Computed values

When TiCdTl2Te4 (I-42m, No. 121) is calculated with PET-MAD-S 1.6 (machine-learned potential), the volume is 32.8 Å³ per atom.
We ran PET-OMat-S (machine-learned potential) on cubic BaTiO3 (Pm-3m) (-2.4% uniaxial strain along [110]) and found that its volume is 13.0 Å³ per atom. In experiments on unstrained BaTiO3 (Pm-3m), the volume is 13.61 Å³/atom (diffraction).
We ran LAK on GaIn2BP4 (Pm, No. 6) and found that its volume is 21.1 Å³ per atom.
We ran PBE on Si9Ge3N16 (P1) and found that its volume is 11.2 Å³ per atom.
When InAgPBr (I212121, No. 24) (under 4 GPa pressure) is calculated with r2SCAN, the volume is 26.0 Å³ per atom.
We ran PET-OMAD-S (machine-learned potential) on W6PdZn (P4/mmm) (-2.4% uniaxial strain along [110]) and found that its volume is 15.0 Å³ per atom.
We ran PBEsol on MoZr2NbB8 (Pmmm, No. 47) and found that its volume is 9.4 Å³ per atom.
We ran PBEsol on PbC3 (P-4m2) and found that its volume is 11.8 Å³ per atom.